Simulation summary

At the r2SCAN level, Ga3PtTa2 (R-3m, #166) (on the lattice of Ta2PtCu3) shows a calculated band gap of 0.00 eV.
According to AM05, AgCuSc2Se4 (I-42m, #121) (+0.75% uniaxial strain along [001]) has a calculated band gap of 1.30 eV.
According to r2SCAN+rVV10, Ti2ZnN (P63/mmc) (+2.4% uniaxial strain along [1-100], other dimensions held) has a calculated band gap of 0.00 eV.
At the HSE06 level, PdF3 (R-3c) (+5.4% shear strain between [1-100] and [11-20]) shows a calculated band gap of 0.00 eV.
According to HSEsol, F2K3N4Na (Cm, #8) has a calculated band gap of 0.00 eV.
At the DD-r2SCANH+SOC level, CaLiLuS3 (C2/m, #12) shows a calculated band gap of 3.07 eV.
According to HSE06, As3PdZr2 (P-4m2, #115) has a calculated band gap of 0.00 eV.
According to HSE06, Au2CdSiSe3Te (Cm) has a calculated band gap of 0.93 eV.
At the HSE06 level, Li2MgZnAs2 (P-4m2) (2 + 2 superlattice) shows a calculated band gap of 1.72 eV.
At the HSE06 level, PbS4Sn2Zn (Cm, #8) (-1.5% biaxial strain in the (100) plane) shows a calculated band gap of 1.44 eV.
According to HISS, TiNb5 (Cmmm) (at 7.5 GPa) has a calculated band gap of 0.00 eV.
According to PBEsol, GaMgScZn (Pmmm, #47) has a calculated band gap of 0.00 eV.
According to AM05, t-zirconia has a calculated band gap of 3.99 eV. Experimentally, it has a band gap of 5.8 eV (tetragonal).
According to r2SCAN, Er2O2Sb (I4/mmm, #139) (on the lattice of La2SbO2) has a calculated band gap of 0.00 eV.
According to HSE06, cadmoselite (cadmium selenide) has a calculated band gap of 1.58 eV. Experiment gives CdSe (P63mc) a band gap of 1.7 eV (300 K).
At the DD-PBE0 level, AsBa2Ca4P2Sb (I4mm, #107) shows a calculated band gap of 2.52 eV.
At the LDA level, indium phosphide (-0.75% biaxial strain in the (110) plane) shows a calculated band gap of 0.39 eV. Measurements on unstrained InP (F-43m) find a band gap of 1.34 eV (298 K).
According to HSEsol, AsBr5K2 (C2, #5) (on the lattice of K2SbBr5) has a calculated band gap of 2.98 eV.
According to PBEsol, zircon-type hafnium silicate has a calculated band gap of 5.37 eV. In the lab, HfSiO4 (amorphous) shows a band gap of 6.0 eV.
At the EV93 level, Al2O3 (R-3) shows a calculated band gap of 6.48 eV. As measured, Al2O3 (α (sapphire), R-3c) has a band gap of 8.8 eV.
At the HSE06 level, Ag (Fm-3m) (+1.6% uniaxial strain along [111]) shows a calculated band gap of 0.00 eV. In experiments on unstrained Ag (Fm-3m), the band gap is 0 eV (a metal, no gap).
At the HSE06 level, O3SZn4 (P-43m, #215) shows a calculated band gap of 1.84 eV.
According to r2SCAN+D3(BJ)-ATM, La4N2S3 (C2/c, #15) (+3% uniaxial strain along [010], other dimensions held) has a calculated band gap of 2.06 eV.
According to PBEsol+D3, Cs2GeP2 (Ibam, #72) (-3.6% biaxial strain in the (100) plane, other dimensions held) has a calculated band gap of 0.91 eV.